Calculated properties

At the HSE06 level, Sr2ErRuO6 (P21/c) (remark: 4f levels left out) shows a calculated minimum direct energy gap of 2.52 eV.

As measured, Ag3Sn (Pmmn) has a formation enthalpy of -18.76 kJ/mol (298.15 K, solid-state EMF at 327-427 K). According to r2SCAN, Ag3Sn (Imm2) has an enthalpy of formation of 0.06 eV/atom.

At the r²SCAN+rVV10 level, La4 P3 (No. 166) shows a real permittivity ε′ at 633 nm of 6.8 and an ε_2 at 633 nm of 5.0.

At the r²SCAN+rVV10 level, C18H26N2O14S2 (No. 2) shows an average QTAIM charge of C of 0.29 e, an average QTAIM charge of H of 0.33 e, an average QTAIM charge of O of -1.31 e, an average QTAIM charge of N of -1.14 e and an average QTAIM charge of S of 3.36 e.

At the r²SCAN+U level, CaLaMnFeO6 (Pc) shows a Curie temp. of 171 K, a mean-field estimate of the ordering temperature of 262 K, a Curie–Weiss temperature of 208 K, a spin-wave bandwidth of 82 meV, a magnon stiffness constant D of 60 meV Å² and a micromagnetic exchange constant of 1.7 pJ/m.

According to r2SCAN, Er3Al2 (P42/mnm) has a net moment of the non-4f electrons of 0.00 μB per formula unit.

According to r²SCAN+rVV10, hexagonal Bi2Ge2Te5 (P-3m1) has a mean Bader atomic volume of bismuth of 27.0 Å3, a mean Bader atomic volume of germanium of 20.3 Å3 and a mean Bader atomic volume of tellurium of 36.9 Å3.

According to r2SCAN, Co4 Hf3 Zn1 (No. 166) has a rigidity modulus of 79.2 GPa, a Young's modulus E of 204 GPa, a lateral contraction ratio ν of 0.29, a density ρ of 11.9 g/cc, an inverse volume compressibility of 159 GPa and an A^U of 0.05.